formula & space group & method & remark & result & experiment \\
\hline
Cu4MnTe4 & C2/m, No. 12 & r2SCAN & the magnetic order is undecided & largest atomic moment 4.33 μB; magnetisation 0.24 T; size of the spin polarisation at Fermi level 23 %; lead of parallel spins over the best other order 5 meV per magnetic atom & - \\
zircon-type CrLuO4 & - & r2SCAN+U & - & largest atomic moment 0.81 μB; magnetisation 0.15 T; lead of parallel spins over the best other order 6 meV per magnetic atom & - \\
LuMn6Sn6 & P6/mmm & r2SCAN & - & largest atomic moment 3.61 μB; magnetisation 0.00 T; size of the spin polarisation at Fermi level 0.00 %; lead of parallel spins over the best other order -8 meV per magnetic atom & ordered moment = 2.15 μB (for Mn, 2 K, neutron diffraction) \\
Mn2Al5 & P63/mmc & r2SCAN & - & largest atomic moment 2.51 μB; magnetisation 0.00 T; size of the spin polarisation at Fermi level 0.00 %; lead of parallel spins over the best other order -34 meV per magnetic atom & - \\
Ba6Fe8S15 & I4/m, No. 87 & r2SCAN+rVV10 & - & largest atomic moment 3.29 μB; magnetisation 0.00 T; lead of parallel spins over the best other order -123 meV per magnetic atom & - \\
RhSc2Y & Pnma, No. 62 & r2SCAN & - & largest atomic moment 0.08 μB; magnetisation 0.07 T; size of the spin polarisation at Fermi level 11 % & - \\
HfTa3C2 & P3m1 & r2SCAN & the magnetic order is undecided & largest atomic moment 0.04 μB; magnetisation 0.04 T; size of the spin polarisation at Fermi level 13 % & - \\
ordered MnGa0.5Al0.5 & Pmmm, No. 47 & r2SCAN & - & largest atomic moment 3.31 μB; magnetisation 0.00 T; size of the spin polarisation at Fermi level 0.00 %; lead of parallel spins over the best other order -58 meV per magnetic atom & - \\
CuC6O4N6H4 & C2/m & r2SCAN+rVV10 & - & largest atomic moment 0.65 μB; magnetisation 0.00 T; lead of parallel spins over the best other order -18 meV per magnetic atom & - \\
Ba24FeO40Sn7 & C2, No. 5 & r2SCANh & the magnetic order is undecided & largest atomic moment 2.94 μB; magnetisation 0.03 T & - \\
Ca5CePd6 & Cmmm, No. 65 & r2SCAN & - & largest atomic moment 0.82 μB; magnetisation 0.04 T; size of the spin polarisation at Fermi level 40 %; lead of parallel spins over the best other order 5 meV per magnetic atom & - \\
Sr24Nb15TeO64 & R3m & r2SCAN & the magnetic order is undecided & largest atomic moment 0.20 μB; magnetisation 0.01 T & - \\
MnP2Pd7 & I4/mmm, No. 139 & r2SCAN & the magnetic order is undecided & largest atomic moment 4.31 μB; magnetisation 0.36 T; size of the spin polarisation at Fermi level 16 %; lead of parallel spins over the best other order 4 meV per magnetic atom & - \\
Cu8Hg4Se8Si3TcTe8 & C2, No. 5 & r2SCAN+rVV10 & - & largest atomic moment 0.63 μB; magnetisation 0.00 T; lead of parallel spins over the best other order -4 meV per magnetic atom & - \\
Ti3IrO & I4/mcm & r2SCAN & the magnetic order is undecided & largest atomic moment 0.15 μB; magnetisation 0.00 T; size of the spin polarisation at Fermi level 0.00 %; lead of parallel spins over the best other order 0.0 meV per magnetic atom & - \\
Cr3Mg2O8 & P6_3mc, No. 186 & HSE06 & the magnetic order is undecided & largest atomic moment 1.74 μB; magnetisation 0.52 T; lead of parallel spins over the best other order 0.0 meV per magnetic atom & - \\
Ba4Mn3O10 & Cmce & r2SCAN & - & largest atomic moment 2.43 μB; magnetisation 0.00 T; lead of parallel spins over the best other order -38 meV per magnetic atom & ordered moment = 2.23 μB (orthorhombic, zigzag chains of face-sharing trimers, powder, for Mn, neutron diffraction) \\
Ni8Pt & I4/mmm & r2SCAN & - & largest atomic moment 0.87 μB; magnetisation 0.76 T; size of the spin polarisation at Fermi level 76 %; lead of parallel spins over the best other order 65 meV per magnetic atom & - \\
C12Cd11N24Pt & C2/m, No. 12 & B3LYP & the magnetic order is undecided & largest atomic moment 1.19 μB; magnetisation 0.04 T & - \\
Gd8Lu7VO24 & P-1 & r2SCAN & the magnetic order is undecided & largest atomic moment 6.85 μB; magnetisation 0.56 T; lead of parallel spins over the best other order -5 meV per magnetic atom & - \\
Ca7F16Y & Fm-3m, No. 225 & PBE0 & - & largest atomic moment 0.30 μB; magnetisation 0.00 T; lead of parallel spins over the best other order -1 meV per magnetic atom & - \\
Ga15HfSe40 & P1, No. 1 & r2SCAN+rVV10 & the magnetic order is undecided & largest atomic moment 0.23 μB; magnetisation 0.01 T; lead of parallel spins over the best other order 0.0 meV per magnetic atom & - \\
Co4Fe5 & I4/mmm, No. 139 & r2SCAN & - & largest atomic moment 3.03 μB; magnetisation 2.44 T; size of the spin polarisation at Fermi level 40 %; lead of parallel spins over the best other order 208 meV per magnetic atom & - \\
CoTe7S7O29(SO3) & P1 & r2SCAN & the magnetic order is undecided & largest atomic moment 2.83 μB; magnetisation 0.05 T; lead of parallel spins over the best other order 0.0 meV per magnetic atom & - \\
Ba16Co15O48Ti & P-1, No. 2 & r2SCAN+U & the magnetic order is undecided & largest atomic moment 0.96 μB; magnetisation 0.03 T & - \\
Ba2CrMoO6 & Fm-3m, No. 225 & r2SCAN & - & largest atomic moment 2.26 μB; magnetisation 0.18 T; size of the spin polarisation at Fermi level 100 %; lead of parallel spins over the best other order 128 meV per magnetic atom & - \\
CoIn2 & Fddd, No. 70 & r2SCAN & the magnetic order is undecided & largest atomic moment 1.52 μB; magnetisation 0.00 T; size of the spin polarisation at Fermi level 0.00 %; lead of parallel spins over the best other order -9 meV per magnetic atom & - \\
Li2Mn3O7 & P-1, No. 2 & r2SCAN & - & largest atomic moment 2.43 μB; magnetisation 0.00 T; lead of parallel spins over the best other order -7 meV per magnetic atom & - \\
CdCo2Lu3 & P4/mmm, No. 123 & r2SCAN & - & largest atomic moment 1.34 μB; magnetisation 0.00 T; size of the spin polarisation at Fermi level 0.00 %; lead of parallel spins over the best other order -11 meV per magnetic atom & - \\
Lu2MnNiO6 & P2_1/c, No. 14 & r2SCAN+U+rVV10 & - & largest atomic moment 2.69 μB; magnetisation 0.56 T; lead of parallel spins over the best other order 8 meV per magnetic atom & saturation moment per atom = 0.52 μB (2.5 K, magnetometry) \\
Ga3Mn5 & P4/mmm, No. 123 & r2SCAN & - & largest atomic moment 3.86 μB; magnetisation 0.00 T; size of the spin polarisation at Fermi level 0.00 %; lead of parallel spins over the best other order -89 meV per magnetic atom & - \\
Mn7Mo8O48Sr16Zr & P-1, No. 2 & r2SCAN+U & - & largest atomic moment 4.18 μB; magnetisation 0.08 T; lead of parallel spins over the best other order -21 meV per magnetic atom & - \\